Computed values

r2SCAN+rVV10 gives Fe<sub>2</sub>NbTe<sub>3</sub> in P2<sub>1</sub>/m a total magnetic moment per atom of 0.79 μB/atom. r2SCAN+rVV10 predicts that Nb4MoS10 in R3m has a total magnetic moment per atom of 0.22 μB/atom. r2SCAN+rVV10 predicts that CoTa<sub>2</sub>Se<sub>5</sub> in Cmcm has a total magnetic moment per atom of 0.11 μB/atom. r2SCAN+U gives Li<sub>6</sub>V<sub>2</sub>O<sub>7</sub> in P-1 a total magnetic moment per atom of 0.00 μB/atom. r2SCAN gives Ni<sub>2</sub>RhCu<sub>5</sub> in C2/m a total magnetic moment per atom of 0.00 μB/atom. r2SCAN+U predicts that BaSr7Cu4Co4O24 in Cm has a total magnetic moment per atom of 0.30 μB/atom. r2SCAN gives V<sub>3</sub>PdC in C2/m a total magnetic moment per atom of 0.00 μB/atom. r2SCAN predicts that Hf<sub>5</sub>Mn<sub>4</sub>Zn in P4/mmm has a total magnetic moment per atom of 0.54 μB/atom. r2SCAN+rVV10 gives NaBaNpBr<sub>6</sub> in P-31c a total magnetic moment per atom of 0.44 μB/atom. r2SCAN gives CuGa<sub>2</sub>O<sub>4</sub> in I4<sub>1</sub>/amd a total magnetic moment per atom of 0.00 μB/atom. r2SCAN predicts that Nb2SbO6 in C2/c has a total magnetic moment per atom of 0.11 μB/atom. r2SCAN predicts that LaY<sub>2</sub>Pd in Pnma has a total magnetic moment per atom of 0.23 μB/atom. r2SCAN+rVV10 predicts that YbOCl in R-3m has a total magnetic moment per atom of 0.33 μB/atom. Measurements on it find a saturation moment per atom of 0.5667 μB (layered trigonal R-3m, single crystal, in a saturating field, in the basal plane, 1.8 K, vibrating sample magnetometry). r2SCAN+U predicts that BiFe(SeO3)3 in P212121 has a total magnetic moment per atom of 0.00 μB/atom. r2SCAN+rVV10 gives Ag<sub>2</sub>PbRuCl<sub>8</sub> in P-1 a total magnetic moment per atom of 0.00 μB/atom. r2SCAN gives Mg4Co in Ibam a total magnetic moment per atom of 0.27 μB/atom.